Computed values

rock-salt NaBr in Fm-3m
functional: DFT (PBE)
atomic volume: 28 Å3/atom
measured: volume = 26.65 Å³/atom (305 K, diffraction)

antiperovskite K3AuO
functional: r2SCAN meta-GGA
atomic volume: 29 Å3/atom
measured: volume = 28.78 Å³/atom (diffraction)

TiVCN in P3m1
functional: r2SCAN meta-GGA
atomic volume: 9 Å3/atom

Bi2O2S in P-3m1
functional: r2SCAN meta-GGA
atomic volume: 19 Å3/atom

cubic BP
functional: DFT (PBE)
atomic volume: 12 Å3/atom
measured: volume = 11.68 Å³/atom (diffraction)

Cu3InGa2O6 in C2/m
functional: PET-OMAD-S (machine-learned potential)
atomic volume: 12 Å3/atom

HgZn2S3 in P3m1
functional: DFT-LDA
atomic volume: 20 Å3/atom

Hg2S in Pn-3m
functional: PET-OMat-S (machine-learned potential)
atomic volume: 39 Å3/atom